Calculated properties

[MACE-MPA-0 (machine-learned potential)] tetragonal FeGa2 (space group P4/mmm, no. 123) (remark: not the ground state): elastic constant C44 = 66.13 GPa, Poisson's ratio (Hill average) = 0.258, longitudinal speed of sound in a polycrystal = 5.374 km/s, transverse speed of sound in a polycrystal = 3.071 km/s, elastic Debye temperature = 408.8 K
[MACE-MPA-0 (machine-learned potential)] Ti2CoNi2Si4 (space group P-3m1): elastic constant C44 = 25.20 GPa, Poisson's ratio (Hill average) = 0.378, longitudinal speed of sound in a polycrystal = 6.404 km/s, transverse speed of sound in a polycrystal = 2.836 km/s, elastic Debye temperature = 393.8 K
[DFT-PBEsol] tetragonal In3PAs2 (space group I-4m2, no. 119): elastic constant C44 = 37.21 GPa, Poisson's ratio (Hill average) = 0.295, Vickers hardness (empirical estimate) = 4.217 GPa, longitudinal speed of sound in a polycrystal = 4.248 km/s, transverse speed of sound in a polycrystal = 2.289 km/s, elastic Debye temperature = 252.7 K
[BEEF-vdW] Sc3In3TiSe8 (space group R-3m): elastic constant C44 = 18.83 GPa, Poisson's ratio (Hill average) = 0.230, longitudinal speed of sound in a polycrystal = 3.631 km/s, transverse speed of sound in a polycrystal = 2.149 km/s, elastic Debye temperature = 235.6 K
[MACE-MPA-0+D3(BJ) (machine-learned potential)] hexagonal Sc2O3 (space group P63/mmc, no. 194): elastic constant C44 = 84.48 GPa, Poisson's ratio (Hill average) = 0.315, longitudinal speed of sound in a polycrystal = 8.382 km/s, transverse speed of sound in a polycrystal = 4.356 km/s, elastic Debye temperature = 628.7 K; vs expt.: Sc2O3 (Ia-3): Poisson's ratio 0.288 (polycrystal, 99.8% dense, ultrasonic pulse-echo), longitudinal speed of sound 8.8 km/s (at room temperature, by ultrasonic pulse-echo, on a polycrystal), transverse speed of sound 4.8 km/s (at room temperature, by ultrasonic pulse-echo, on a polycrystal)
[PET-OMat-S (machine-learned potential)] Fe3Co4Si (space group I4/mmm): elastic constant C44 = 131.6 GPa, Poisson's ratio (Hill average) = 0.306, longitudinal speed of sound in a polycrystal = 6.026 km/s, transverse speed of sound in a polycrystal = 3.186 km/s, elastic Debye temperature = 472.4 K
[MACE-MPA-0 (machine-learned potential)] hexagonal Nb2Fe3Co (space group P63/mmc, no. 194): elastic constant C44 = 34.84 GPa, Poisson's ratio (Hill average) = 0.366, longitudinal speed of sound in a polycrystal = 5.179 km/s, transverse speed of sound in a polycrystal = 2.380 km/s, elastic Debye temperature = 338.1 K
[PET-OMAD-S (machine-learned potential)] trigonal GaAl4BAs6 (space group P3m1, no. 156): elastic constant C44 = 34.96 GPa, Poisson's ratio (Hill average) = 0.272, Vickers hardness (empirical estimate) = 5.935 GPa, longitudinal speed of sound in a polycrystal = 5.502 km/s, transverse speed of sound in a polycrystal = 3.080 km/s, elastic Debye temperature = 368.2 K
[MACE-MPA-0 (machine-learned potential)] HgTl4P4Te (space group R3m): elastic constant C44 = 4.31 GPa, Poisson's ratio (Hill average) = 0.420, longitudinal speed of sound in a polycrystal = 2.878 km/s, transverse speed of sound in a polycrystal = 1.066 km/s, elastic Debye temperature = 116.7 K
[PET-MAD-S 1.6 (machine-learned potential)] tetragonal LaZnGa3 (space group I-4m2, no. 119): elastic constant C44 = 39.31 GPa, Poisson's ratio (Hill average) = 0.289, longitudinal speed of sound in a polycrystal = 4.275 km/s, transverse speed of sound in a polycrystal = 2.329 km/s, elastic Debye temperature = 286.9 K
[SevenNet-l3i5 (machine-learned potential)] rhombohedral Mg3La2O6 (space group R3m, no. 160) (remark: doubtful: the cell is unstable against strain in DFT): elastic constant C44 = 24.87 GPa, Poisson's ratio (Hill average) = 0.364, longitudinal speed of sound in a polycrystal = 5.540 km/s, transverse speed of sound in a polycrystal = 2.562 km/s, elastic Debye temperature = 343.4 K
[DFT (LDA)] Li4HF3 (space group Pm-3m): elastic constant C44 = 59.08 GPa, Poisson's ratio (Hill average) = 0.201, longitudinal speed of sound in a polycrystal = 8.075 km/s, transverse speed of sound in a polycrystal = 4.941 km/s, elastic Debye temperature = 822.2 K
[DFT-PBEsol] tetragonal InAlSe2 (space group I-42d, no. 122): elastic constant C44 = 10.67 GPa
[MACE-MPA-0 (machine-learned potential)] trigonal BaSrLi2P2 (space group P-3m1, no. 164): elastic constant C44 = 28.22 GPa, Poisson's ratio (Hill average) = 0.244, longitudinal speed of sound in a polycrystal = 4.915 km/s, transverse speed of sound in a polycrystal = 2.860 km/s, elastic Debye temperature = 327.6 K
[Stillinger-Weber (force field)] rhombohedral CdZn6Te7 (space group R3m, no. 160): elastic constant C44 = 17.69 GPa, Poisson's ratio (Hill average) = 0.323, longitudinal speed of sound in a polycrystal = 3.686 km/s, transverse speed of sound in a polycrystal = 1.886 km/s, elastic Debye temperature = 204.4 K
[PET-OMat-S (machine-learned potential)] tetragonal Rb2TlGaCl6 (space group P4/mmm, no. 123): elastic constant C44 = 5.26 GPa, Poisson's ratio (Hill average) = 0.324, longitudinal speed of sound in a polycrystal = 3.025 km/s, transverse speed of sound in a polycrystal = 1.544 km/s, elastic Debye temperature = 163.1 K